DFT results

formula, space group, functional, result, expt.
δ-NaAsSe2, -, r2SCANh, E_form -0.66 eV/atom, -
tolbachite (CuCl2), C2/m, GGA-PBE, volume per atom 28.3 Å³ per atom, volume 21.92 Å³/atom (diffraction)